Computed values

LaIn2N3 [P-3m1, #164] by HSE06 hybrid DFT => calculated band gap 1.3 eV
Ag3CuIn4 [Pmm2], +1.5% biaxial strain in the (001) plane, other dimensions held by DFT-LDA => density of states within about 0.2 eV of the Fermi level 0.365 states/eV per atom
AgInPBr [P2/m, #10], at p = 3 GPa by r2SCAN meta-GGA => density of states within about 0.4 eV of the Fermi level 0.228 states/eV per atom
delta-WN by PET-OMAD-S (machine-learned potential) => bulk modulus 361 GPa [experiment: bulk modulus 383 GPa]
CuBiTeCl2 [Cmcm, #63] by optB88-vdW => bulk modulus 31 GPa
HfTaNbC3 [P-3m1, #164], P-3m1 ordered phase, 33% dissimilar pairs by vdW-DF-C09 (remark: doubtful: it includes the strain energy of another functional's geometry) => energy relative to the P3m1 order 2.136 meV/atom
ordered Hf0.25Zr0.75O2 [Amm2, #38], uniaxial strain ∥ [010]: +2.25%, transverse dimensions constant by GGA-PBE => calculated band gap 4.0 eV
NiCu2Zn [P4/mmm, #123], under uniaxial strain of -1.5% in the [001] direction by GGA-PBE => mean transverse strain 0.575 %
ScAlO3 [R32, #155] by GGA-PBE (remark: doubtful) => hole mass (harmonic mean over directions) 1.781 m_e
Zr3Se2S4 [P-1, #2] by PBE+D3(BJ) => formation energy -1.6 eV per atom
ordered Mg0.25Zn0.75O [I-42m, #121], (001)-plane biaxial strain: +3% by GGA-PBEsol => energy relative to the unstrained cell 5.395 meV/atom, mean in-plane stress, positive in tension 2.479 GPa
α-quartz SiO2 [P3221], +1% biaxial strain in the (0001) plane by GGA-PBEsol => lowest optical phonon at the zone centre (negative if imaginary) 115.5 cm⁻¹
ScLiSTe [Pmm2] by r2SCANh => calculated smallest direct gap 0.897 eV
AgAuS [Cmcm, #63] by DFT-LDA => elastic Debye temperature 150.5 K
LaFeSi [P4/nmm, #129], at p = 15 GPa by GGA-PBEsol => lattice constant a 3.915 Å, lattice constant c 6.460 Å, density 7.473 g/cm³, mean distance to the nearest neighbour 2.466 Å, shortest distance from Si to its first shell of neighbours 2.242 Å, longest distance from Si to its first shell of neighbours 2.242 Å [experiment: LaFeSi (tetragonal layered 111-type, P4/nmm) at ambient pressure: a = 4.11, c = 7.16 Å (powder X-ray diffraction)]
In2NbSbO8 [Cm, #8] by optB88-vdW => mean electron effective mass 0.37 electron masses
HfSnS2Se2, free-standing 2D crystal, in-plane uniaxial ε = -1.5%, ⊥ shortest lattice translation by HSE06 hybrid DFT (remark: doubtful) => electron affinity 6.1 eV
HgZnBr4, sheet by PBE+D3(BJ) => ionization potential 6.9 eV
ordered W0.75Mo0.25S1.75Se0.25 [P3m1, #156] by DFT-LDA => volume 17 Å³ per atom
AlB2As3 [P-6m2, #187], at p = 6 GPa by DFT-LDA => volume 16 Å³ per atom
wurtzite AlN [P63mc] by r2SCANh => calculated band gap 5.6 eV [experiment: band gap 6.2 eV (wurtzite, 300 K, direct)]
Pb2HfNbO6 [P4/mmm, #123], P4/mmm ordered phase, 33% dissimilar pairs by GGA-PBEsol => density of states within about 0.4 eV of the Fermi level 0.337 states/eV per atom, energy relative to the Fm-3m order -0.857 meV/atom
SmFe4P12 [Im-3] by GGA-PBE => lattice constant a 7.796 Å [experiment: a = 7.799 Å (X-ray diffraction)]
NbWS2Se2 [P3m1, #156], (0001)-plane biaxial strain: -2.4% by PBE+D3(BJ) => volume 18 Å³ per atom
CuAu-ordered CuInSe2 by WC => lowest optical phonon at the zone centre (negative if imaginary) 49.35 cm⁻¹
C11b MoSi2 by PET-MAD-S 1.6 (machine-learned potential) => lowest optical phonon at the zone centre (negative if imaginary) 271.8 cm⁻¹
Tl3BiF6 [Fm-3m, #225], at p = 1 GPa by PBE0 => calculated smallest direct gap 4.250 eV
Cs2KInI6 [Fm-3m, #225], (001)-plane biaxial strain: -1.2% by r2SCAN meta-GGA => mean electron effective mass 0.36 electron masses
rock-salt NaCl, under uniaxial strain of +2% in the [001] direction by MS2 (remark: without LO-TO splitting) => highest zone-center phonon frequency 180 cm⁻¹ [experiment: NaCl (Fm-3m): highest zone-centre phonon 164 cm⁻¹ (film, far-infrared transmission)]
InBN2 [P-6m2, #187] by r2SCAN+rVV10 => density 4.246 g/cm³, mean distance to the nearest neighbour 1.864 Å, lattice constant a 3.229 Å, mean distance from the In site to its 3 nearest neighbours 1.864 Å
ordered InSe0.75S0.25 [P3m1, #156] by HSE06@PBE => calculated smallest direct gap 1.074 eV
HfNbN2 [P-6] by GGA-PBE => formation energy -1.4 eV per atom